First-principles data

- EuHg [Pm-3m]: GGA-PBEsol D(E) averaged from about 0.4 eV below to about 0.4 eV above EF 3.068 states/eV per atom, spin polarization P close to the Fermi level 81.25 %, VRH shear modulus G 23.16 GPa, E_VRH 59.28 GPa, maximum atom-resolved spin moment 6.839 μ_B, Poisson's ratio (Voigt–Reuss–Hill average) 0.280
- Fe3Co2Pt6Ni [Amm2], at a pressure of 4.5 GPa: OFR2 D(E) averaged from about 0.4 eV below to about 0.4 eV above EF 0.872 states/eV per atom, spin polarization P close to the Fermi level -41.51 %, maximum atom-resolved spin moment 3.031 μ_B
- NbVN2 [P-6m2]: r²SCAN D(E) averaged from about 0.4 eV below to about 0.4 eV above EF 0.184 states/eV per atom, relative energy vs. Imm2 ordering 22.02 meV per atom
- CoAuAgSn2 [P3m1], spins antiparallel between neighbouring (0001) planes: GGA-PBEsol D(E) averaged from about 0.4 eV below to about 0.4 eV above EF 0.449 states/eV per atom, maximum atom-resolved spin moment 0.001 μ_B, total energy with respect to the ferromagnetically initialised solution 6.11 meV per Co atom
- C14 TaCo2 [P63/mmc]: LAK D(E) averaged from about 0.4 eV below to about 0.4 eV above EF 1.250 states/eV per atom
- TiCoNiAl [P4222]: PBEsol+SOC D(E) averaged from about 0.4 eV below to about 0.4 eV above EF 0.848 states/eV per atom
- Sn3Cd3S2Te4 [Pm], constrained to the Sn3Ge3S2Te4 lattice: r²SCAN D(E) averaged from about 0.4 eV below to about 0.4 eV above EF 0.168 states/eV per atom
- Nb3Pd4Si4 [Immm]: HSE12s D(E) averaged from about 0.4 eV below to about 0.4 eV above EF 0.399 states/eV per atom
- HfZr2S2Te3Se [P1], Cm-ordered, unlike-pair fraction 44%: rVV10 D(E) averaged from about 0.4 eV below to about 0.4 eV above EF 0.244 states/eV per atom
- Mg5CrNi2O8 [P4/mmm]: HSE06 D(E) averaged from about 0.4 eV below to about 0.4 eV above EF 0.059 states/eV per atom, spin polarization P close to the Fermi level -51.05 %, maximum atom-resolved spin moment 3.234 μ_B
- TaMo2PtSe8 [P2/m]: GFN1-xTB (tight binding) D(E) averaged from about 0.4 eV below to about 0.4 eV above EF 0.688 states/eV per atom
- TaSeS [R3m], R3m-ordered, unlike-pair fraction 30%: r²SCAN+D3(BJ) D(E) averaged from about 0.4 eV below to about 0.4 eV above EF 0.616 states/eV per atom, energy per atom referenced to the R3m-ordered phase with 15% unlike pairs -1.127 meV per atom
- W3GaC2 [P63/mmc]: OFR2 D(E) averaged from about 0.4 eV below to about 0.4 eV above EF 0.591 states/eV per atom
- Ir2AgRh3Ni2Al8 [Amm2]: r²SCAN+rVV10 D(E) averaged from about 0.4 eV below to about 0.4 eV above EF 0.375 states/eV per atom
- TiN [P-6m2]: SCAN+rVV10 D(E) averaged from about 0.4 eV below to about 0.4 eV above EF 0.414 states/eV per atom, spin polarization P close to the Fermi level 38.50 %, maximum atom-resolved spin moment 0.632 μ_B
- Mn5Co3B8 [Cm]: r²SCAN (remark: doubtful: the average over energy may be far from the value at the Fermi level itself, and can even change the other way) D(E) averaged from about 0.4 eV below to about 0.4 eV above EF 0.450 states/eV per atom
- HfMn3Ga8 [P3m1]: r²SCAN D(E) averaged from about 0.4 eV below to about 0.4 eV above EF 0.393 states/eV per atom, spin polarization P close to the Fermi level -9.87 %, maximum atom-resolved spin moment 3.969 μ_B
- MnSn6 [Cmcm]: GGA-PBEsol D(E) averaged from about 0.4 eV below to about 0.4 eV above EF 0.623 states/eV per atom, spin polarization P close to the Fermi level -14.84 %, maximum atom-resolved spin moment 3.210 μ_B
- Y4Au4SiGe3 [Cm], (010) in-plane biaxial strain of -2.4%: GGA-PBEsol D(E) averaged from about 0.4 eV below to about 0.4 eV above EF 0.287 states/eV per atom, energy relative to the unstrained structure 12.47 meV per atom, mean in-plane stress σ∥ (positive = tensile) -4.361 GPa
- V4O9 [Pnma], +1.5% uniaxial strain along [010]: r²SCAN (remark: doubtful: the average over energy may be far from the value at the Fermi level itself, and can even change the other way) D(E) averaged from about 0.4 eV below to about 0.4 eV above EF 0.182 states/eV per atom
- Nb7Ni [R-3m], [11-20] axis strained uniaxially by +1%: LDA D(E) averaged from about 0.4 eV below to about 0.4 eV above EF 0.992 states/eV per atom
- TaSi2 [Pnma]: optB88-vdW D(E) averaged from about 0.4 eV below to about 0.4 eV above EF 0.439 states/eV per atom
- Pt5NiP [P4/mmm]: rSCAN D(E) averaged from about 0.4 eV below to about 0.4 eV above EF 0.802 states/eV per atom, maximum atom-resolved spin moment 1.105 μ_B
- Ca2RuO4 [Cmce], at a pressure of 4 GPa: GGA-PBEsol D(E) averaged from about 0.4 eV below to about 0.4 eV above EF 0.410 states/eV per atom, spin polarization P close to the Fermi level -9.21 %, maximum atom-resolved spin moment 0.751 μ_B [lab value: Ca2RuO4 (Pbca): ordered moment = 1.3 μB (for Ru, by neutron diffraction, on a powder)]
- Hf5BSn3 [P63/mcm]: r²SCAN D(E) averaged from about 0.4 eV below to about 0.4 eV above EF 0.498 states/eV per atom
- GeSnC [P2/c]: r²SCAN (remark: doubtful: the cells may differ in a second way, such as a distortion that only some of them made, so their differences needn't come from the stated change) D(E) averaged from about 0.4 eV below to about 0.4 eV above EF 0.069 states/eV per atom
- NbW4CrN6 [P-6m2], ferromagnetic: r²SCAN D(E) averaged from about 0.4 eV below to about 0.4 eV above EF 0.450 states/eV per atom, spin polarization P close to the Fermi level 3.45 %, maximum atom-resolved spin moment 3.022 μ_B
- Nb12AlSi5C6 [P-62m]: WC D(E) averaged from about 0.4 eV below to about 0.4 eV above EF 0.395 states/eV per atom
- Sr4MgZn3 [P4/mmm]: r²SCAN D(E) averaged from about 0.4 eV below to about 0.4 eV above EF 0.736 states/eV per atom
- HfZr2PdNi3As4 [Pm]: BEEF-vdW D(E) averaged from about 0.4 eV below to about 0.4 eV above EF 0.362 states/eV per atom
- Ni2Au3CuSn6 [P-31m], (0001) in-plane biaxial strain of -0.5%: GGA-PBEsol (remark: doubtful: the average over energy may be far from the value at the Fermi level itself, and can even change the other way) D(E) averaged from about 0.4 eV below to about 0.4 eV above EF 0.384 states/eV per atom
- Ta6NbMo5 [Immm]: r²SCAN+rVV10 D(E) averaged from about 0.4 eV below to about 0.4 eV above EF 0.842 states/eV per atom